Calculated properties

lead metaniobate (Amm2, #38) by r2SCAN+rVV10 -> net moment 0.00 μB/atom
cubic double perovskite strontium aluminum niobate, temperature: 300 by HSE06 -> lattice thermal conductivity in its best direction at 300 K by the Boltzmann equation in HSE06 9.38 W/(m K), mean lattice thermal conductivity with one isotope of each element at 300 K by the Boltzmann equation in HSE06 9.40 W/(m K), share of the heat-carrying phonons' scattering that is by four-phonon collisions at 300 K by the Boltzmann equation in HSE06 15.6 %, free path beyond which half of the heat is carried at 300 K by the Boltzmann equation in HSE06 7.4 nm, lattice thermal conductivity along a at 300 K by the Boltzmann equation in HSE06 9.38 W/(m K), lattice thermal conductivity along b at 300 K by the Boltzmann equation in HSE06 9.38 W/(m K)
Ag2 Ga1 Rb3 S4 (Pna2₁, #33) by r2SCAN+rVV10 -> bulk modulus 23 GPa
HfSi2O6 (C2) by r2SCAN -> density 4.01 g/cm³, energy above competing phases 144 meV/atom, cohesive energy 6.80 eV/atom
Cu1 Hf1 Nb1 (P4/nmm, #129) by r2SCAN -> density 10.82 g/cm³, energy above competing phases 21 meV/atom, cohesive energy 5.66 eV/atom, states at Fermi level 0.77 per eV per atom
Heusler Fe2TiSn (Fm-3m) by r2SCAN+rVV10 -> energy of formation -0.15 eV/atom
TlSe-type thallium indium disulfide (I4/mcm, #140) by r2SCAN+rVV10 -> density 6.29 g/cm³, energy above competing phases 31 meV/atom, cohesive energy 3.47 eV/atom
As3 Ti4 (I4̄3d, #220) by PBEsol -> net moment 0.00 μB/atom
magnesium antimonide (P2/m, #10), temperature: 300 by Boltzmann equation in r2SCAN -> mean width of the phonons, as a share of their frequency, in r2SCAN at 300 K 8.3 %
Al1 Mo1 O3 (R3c, #161) by r2SCAN+U -> calculated band gap 4.13 eV
Ag2Br (Cmcm) by r2SCAN, for the best-conducting or the mean polarisation -> photon energy at which transitions between bands give an ε2 of 1 for the best-conducting or the mean polarisation 2.35 eV, energy of the lowest plasmon for the best-conducting or the mean polarisation 1.50 eV
2H-tungsten diselenide (P6₃/mmc, #194) by optB86b-vdW -> volume 20.6 Å³/atom; vs experiment: volume 20.26 Å³/atom (diffraction)